DFT results

crystal  space group  system  method  remark  result  measured
MgCO3  Pnma  (110) surface, 7.0 Å film  revTPSS  -  computed direct gap E_g,dir 4.129 eV  -
indium gallium aluminum arsenide InGaAlAs₃  P3m1  -  HSE06@PBE  -  computed electronic band gap 0.87 eV  -
CsCl-type FeCo  -  (1 1 0) facet, thickness t = 11.9 Å  MEAM (force field)  -  surface formation energy 2.47 J m-2  -
strontium calcium iron arsenide SrCaFe₄As₄  Cmmm  -  DFT (PBE)  -  mass per unit volume 6.140 g/cm³; mean NN distance 2.501 Å; lattice parameter along the a axis 5.637 Å; b-axis length 11.07 Å; cell length c 5.639 Å; average distance d_avg from Sr to the 22 nearest atoms 3.501 Å  -
alpha-molybdenum disilicide  -  (0 0 1) facet, thickness t = 15.6 Å  DFT (PBEsol)  -  density of states within about 0.2 eV of the Fermi energy 0.261 states/eV per atom  -
ZrCl4  P2/c  -  PET-OMat-S+D3(BJ) (machine-learned potential)  -  atomic volume 27.7 Å³/atom  volume 27.82 Å³/atom (diffraction)
hafnium tin selenide HfSnSe₄  I4₁/a  (0 0 1) facet, thickness t = 3.4 Å  DFT (PBE)  -  E_vac − E_F 6.04 eV  -
In2AlN3  Cmc21  (100) surface, 15.3 Å film  PW91  -  computed direct gap E_g,dir 0.971 eV  -
RhPt  R-3m  (10-10) surface, 3.9 Å film  DFT (PBE)  doubtful: it includes the strain energy of another functional's geometry  surface formation energy 2.00 J m-2  -
Al-Cu compound Al₂Cu  P3̄m1  (112̄0) facet, thickness t = 4.3 Å  DFT (PBEsol)  -  surface formation energy 1.29 J m-2  -
Sb₄S₃Te₃  -  neutral S on the Sb site (next to 2 S and 4 Te) in a sheet, 20-atom cell, μ_i = μ_i(pure element)  PBE+D3  doubtful: it includes the strain energy of another functional's geometry  formation enthalpy 1.08 eV  -
KSn₂AsBr₂  P6̄m2  (112̄0) facet, thickness t = 8.3 Å  DFT (PBEsol)  -  electron affinity (EA) 3.53 eV  -